Computed values

[r2SCAN0] cubic dithallium trioxide: a-axis length = 10.467 Å; vs experiment: a = 10.539 Å (powder, 295 K, X-ray diffraction)
[HSE06] KIn(TeO3)2 (Pnma), on the r2SCAN structure: theoretical Eg^dir = 4.11 eV
[r2SCAN+D3] thiospinel manganese thiochromite (remark: D3 may have made this false): Mn spin moment = 4.10 Bohr magnetons, Cr spin moment = 2.77 Bohr magnetons; vs experiment: ordered moment 4.7 μB (powder, for Mn, 4.2 K, neutron diffraction), ordered moment 3 μB (powder, for Cr, 4.2 K, neutron diffraction)
[r2SCAN+rVV10] CdCs₂Ge₃S₈ (P2₁2₁2₁): E_f = -0.84 eV/atom
[vdW-DF3-opt2] Nd₂Te₃ (dineodymium tritelluride) (Pnma): a-axis length = 12.285 Å, unit cell dimension b = 4.395 Å, cell length c = 11.869 Å; vs experiment: a = 12.186, b = 4.387, c = 11.869 Å (153 K, diffraction, on the paper's own axes)
[optB88-vdW] KSb (P2₁/c): a-axis length = 7.165 Å, unit cell dimension b = 6.976 Å, cell length c = 13.366 Å, interaxial angle β = 115.10 degrees; vs experiment: a = 7.156, b = 6.917, c = 13.355 Å (diffraction, on the paper's own axes)
[r2SCAN0] wurtzite aluminium nitride: theoretical Eg^dir = 6.89 eV; vs experiment: band gap 6.2 eV (wurtzite, 298 K)
[LDA, Reuss's bound, as under hydrostatic pressure] hcp elemental cadmium: compression modulus = 62 GPa; vs experiment: bulk modulus 47 GPa